First-principles data

[PBEsol] SrTa2O6 (space group P4/mmm): volume = 13.7 Å³ per atom; vs observed: SrTa2O6 (Pnma): volume 13.12 Å³/atom (diffraction)
[optB88-vdW] tetragonal HfSn3O8 (space group P-4m2, tetragonal), -1% uniaxial strain along [001]: volume = 14.2 Å³ per atom
[PBEsol] TaVAl2 (space group P4/mmm): volume = 15.2 Å³ per atom
[PET-MAD-S 1.6 (machine-learned potential)] tetragonal AgCuHgSiS4 (space group I-4, tetragonal): volume = 20.8 Å³ per atom
[MACE-MPA-0 (machine-learned potential)] La2AlSi (space group Pmc21): volume = 27.1 Å³ per atom
[vdW-DF3-opt2] rhombohedral CaZn3Se3Te (space group R3m, rhombohedral): volume = 27.0 Å³ per atom
[PET-MAD-S 1.6 (machine-learned potential)] rhombohedral Hg3ZnS3Te (space group R3m, rhombohedral): volume = 26.5 Å³ per atom
[rigid-ion Morse (force field)] trigonal BaSr2MgSi2O8 (space group P-3m1, trigonal): volume = 13.6 Å³ per atom
[HISS] rhombohedral Ba2OsBiO6 (space group R-3, rhombohedral) (remark: not the ground state): volume = 15.1 Å³ per atom
[PBEsol] tetragonal RbLiCl2 (space group P4/nmm, tetragonal): volume = 25.3 Å³ per atom
[PBEsol] rhombohedral In6NP4As (space group R3, rhombohedral): volume = 23.7 Å³ per atom
[HSE03] La2SbS (space group C2/m): volume = 30.4 Å³ per atom
[PBEsol] tetragonal YOF (space group P4/nmm): volume = 13.1 Å³ per atom; vs observed: YOF (R-3m): volume 13.10 Å³/atom (diffraction)
[HSE06+D3(BJ)] trigonal Ge3Ga3Sb3Se2S (space group P31m, trigonal): volume = 25.4 Å³ per atom
[PBEsol] orthorhombic RbTlAu2I4 (space group I222, orthorhombic): volume = 37.8 Å³ per atom
[HISS] BaAu2P4 (space group Fddd), +1% biaxial strain in the (010) plane: volume = 23.5 Å³ per atom; vs observed: unstrained BaAu2P4 (Fddd): volume 22.54 Å³/atom (293 K, diffraction)
[PBEsol] tetragonal Au3SbSe4 (space group I-42m, tetragonal): volume = 26.4 Å³ per atom
[rMS-RPBEl] orthorhombic Nb3V2Cr (space group Cmmm, orthorhombic), +2.4% biaxial strain in the (001) plane (remark: doubtful: it relaxed to a cell whose proportions differ from the given one's by over 8%): volume = 15.7 Å³ per atom
[LDA] A15 V3Au (space group Pm-3n): volume = 13.6 Å³ per atom; vs observed: V3Au (Pm-3m): volume 15.57 Å³/atom (diffraction)
[rVV10] TaNbCSe2 (space group P3m1): volume = 17.8 Å³ per atom
[MS0] tetragonal KNaS (space group P4/nmm, tetragonal): volume = 25.5 Å³ per atom
[r2SCAN] monoclinic Sn5Pb3Si2 (space group Cm, monoclinic): volume = 33.6 Å³ per atom
[HSE06] tetragonal InAsO4 (indium orthoarsenate) (space group I-4, tetragonal): volume = 19.9 Å³ per atom
[HISS] tetragonal Rb5AuO2Te (space group P4/mmm, tetragonal): volume = 33.7 Å³ per atom
[r2SCAN+rVV10] trigonal Cd2Zn2SeTe3 (space group P3m1, trigonal): volume = 29.8 Å³ per atom
[revTPSS] CsLaO2 (space group R3m): volume = 21.2 Å³ per atom
[HISS] tetragonal HfZrV2Ge2 (space group I4mm, tetragonal): volume = 16.4 Å³ per atom
[TM] Ti4Se5 (space group I4/m): volume = 18.3 Å³ per atom
[r2SCAN] orthorhombic Ga2AlSb3 (space group Cmc2_1, orthorhombic): volume = 29.0 Å³ per atom
[PBEsol] hexagonal PtNiGa (space group P6_3/mmc, hexagonal): volume = 13.0 Å³ per atom
[PBEsol] Al6As5Sb (space group P3m1), +3% biaxial strain in the (0001) plane: volume = 25.0 Å³ per atom
[r2SCAN+D3(BJ)] hexagonal close-packed argon: volume = 37.1 Å³ per atom